Within r2SCAN, N(i)^× in tetragonal As1 Ir1 O1 Y1 (P4/nmm, tetragonal) (periodic cell with 32 atoms) is found to have a maximum change in position of a host atom of 0.431 Å.

Within r2SCAN, V(Si)^× (8-fold site) in monoclinic Pt1 Si2 Zr1 (P21/m, monoclinic) (periodic cell with 32 atoms) is found to have an average outward relaxation of the first-neighbor shell around the defect of -0.043 Å and a maximum change in position of a host atom of 0.120 Å.

Within PBEsol, Pd(Rh)^× in tetragonal Ga2 La1 Pd1 Rh1 (P4/nmm, tetragonal) (vs. pure elements, 30 atoms/cell) is found to have an energy of formation of 0.08 eV.

Within HSE06, a neutral Cu vacancy (9-fold site) in MgLaCu (P-62m) (27-atom cell) is found to have a N(E) within ~0.4 eV of E_F of 0.756 states/eV per atom.

Within r2SCAN+D3(BJ), tetragonal Bi2 Eu3 F4 S4 (I4/mmm, tetragonal) is found to have a ΔH_f of -2.58 eV per atom.

rhombohedral Ti1 W1 (R3, rhombohedral) was studied in r2SCAN+SOC, where its N(E) within ~0.4 eV of E_F equals 0.941 states/eV per atom.

The (10-10) surface of NaICl2 (P63/mmc) (15.2 Å film) was studied in r2SCAN, where its valence band maximum below the vacuum level equals 6.25 eV.

Within r2SCAN, Co(i)^× in rocksalt InN (Fm-3m, cubic) (periodic cell with 32 atoms) (remark: doubtful: the moment doesn't fit the electron count, so bands are partly filled on this k-mesh) is found to have a calculated gap between the highest occupied and lowest unoccupied levels of 0.000 eV.

tetragonal Co12 Nb1 Ta1 Ti2 (P4/mmm, tetragonal) was studied in PBEsol, where its unit-cell edge length a equals 7.118 Å and its unit cell dimension c equals 3.556 Å.

Mg3Y3Rh2Zn (P-62m) was studied in PET-OMAD-S (machine-learned potential), where its volume equals 20.5 Å³ per atom.

Within rev-vdW-DF2, the (10-10) facet of hexagonal Hf5 Mo1 N6 (P-62m, hexagonal) (4.6 Å thin film) is found to have a calculated energy band gap of 0.00 eV.

Within r2SCAN, the (11-20) facet of hexagonal C1 Cr1 Mo2 N2 (P-6m2, hexagonal) (7.0 Å thin film) is found to have a γ_surf of 2.71 J/m^2.

Within MACE-MPA-0 (machine-learned potential), SrRuP2O8 (C2/m) is found to have a ΔH_f of -2.28 eV per atom.

Within HISS, the (100) facet of monoclinic Fe4 Mn3 (C2/m, monoclinic) (8.0 Å thin film) is found to have a magnetization M of 3.26 μB per atom.

Within SevenNet-0 (machine-learned potential), trigonal S3 Sc2 Y1 (P-3m1, trigonal) is found to have an elastic stiffness coefficient c44 of 45.46 GPa, a Poisson's ratio from the Hill-averaged bulk and shear moduli of 0.357, a polycrystalline longitudinal sound velocity of 5.702 km s⁻¹, an aggregate shear-wave velocity V_S of 2.691 km s⁻¹ and a Θ_D (elastic) of 337.5 K.

Sn(Sb)^× in monoclinic Ag2 Sb1 Sn1 Te4 (P2/m, monoclinic) (periodic cell with 32 atoms) was studied in r2SCAN, where its average outward relaxation of the first-neighbor shell around the defect equals 0.018 Å and its maximum change in position of a host atom equals 0.032 Å.

The (110) facet of cubic Al1 Mg1 Ni2 (Fm-3m, cubic) (6.2 Å thin film) was studied in mBEEF, where its WF equals 4.50 eV.

Sr2PdAg (Fm-3m) was studied in HSE06, where its N(E) within ~0.2 eV of E_F equals 0.441 states/eV per atom and its Fermi velocity averaged over the Fermi surface equals 7.187 10⁵ m/s.

Within HISS, the (11-20) facet of hexagonal Au1 In1 Sc1 (P63/mmc, hexagonal) (9.5 Å thin film) is found to have a N(E) within ~0.2 eV of E_F of 0.521 states/eV per atom.

Ge substituting for Si in MgNi2Si2 (I4/mmm) (1 in 10) was studied in r2SCAN, where its N(E) within ~0.4 eV of E_F equals 0.466 states/eV per atom.

Within PBEsol, the (101) facet of tetragonal Rh3 Sc1 Y2 (P4/mmm, tetragonal) (9.4 Å thin film) (remark: doubtful) is found to have a N(E) within ~0.2 eV of E_F of 0.539 states/eV per atom.

Within PET-OMat-S (machine-learned potential), cubic Au1 Ga1 Zr1 (F-43m, cubic) is found to have a frequency of the lowest Γ-point optical mode (negative values denote imaginary frequencies) of 160.2 cm^-1.

The (101) facet of tetragonal ordered PbSe0.5Te0.5 (P4/nmm, tetragonal) (8.4 Å thin film) was studied in r2SCAN, where its calculated minimum direct band gap equals 0.916 eV. In the lab, bulk PbSe0.5Te0.5 (alloy, Fm-3m) shows a band gap of 0.3 eV (300 K, optical gap).

orthorhombic Ca1 Cr1 O3 (Pnma, orthorhombic) was studied in r2SCAN (remark: not the ground state), where its volume equals 10.5 Å³ per atom.

The (100) surface of EuAu2Ge2 (I4/mmm) (6.6 Å film) was studied in HSE06 (remark: doubtful: it includes the strain energy of another functional's geometry), where its γ_surf equals 0.86 J/m^2.

H(i)^× in monoclinic Ba6 S5 Te1 (C2/m, monoclinic) (periodic cell with 36 atoms) was studied in r2SCAN+D3(BJ), where its net μ_spin per cell equals 1 μ_B and its largest atomic spin magnetic moment equals 0.297 μ_B.

Within PBEsol, In substituting for Pb in PbBrI (Pnma) (1 in 8) (remark: doubtful: the moment doesn't fit the electron count, so bands are partly filled on this k-mesh) is found to have a net μ_spin per cell of 0.788 μ_B and a largest atomic spin magnetic moment of 0.233 μ_B.

The (110) surface of Pb3SnSe4 (P4/mmm) (15.1 Å film) was studied in HISS, where its valence band maximum below the vacuum level equals 4.48 eV.

Within HSE06, Mo(Cr) in triclinic Ag1 Cr2 H4 O10 Sc1 (P-1, triclinic) (1 out of 6) is found to have a calculated max. energy gap near E_F of 3.464 eV and a calculated gap between the highest occupied and lowest unoccupied levels of 3.464 eV.

Within HSE06, the (111) facet of cubic C1 Sb2 Ti6 (Fm-3m, cubic) (14.3 Å thin film) (remark: doubtful: it includes the strain energy of another functional's geometry) is found to have a γ_surf of 1.42 J/m^2.

The (100) facet of tetragonal Au2 Sn1 (I4/mmm, tetragonal) (13.0 Å thin film) was studied in r2SCAN, where its N(E) within ~0.2 eV of E_F equals 0.308 states/eV per atom.

Within WC, the (100) surface of RhAs (Pnma) (14.1 Å film) is found to have a WF of 4.98 eV.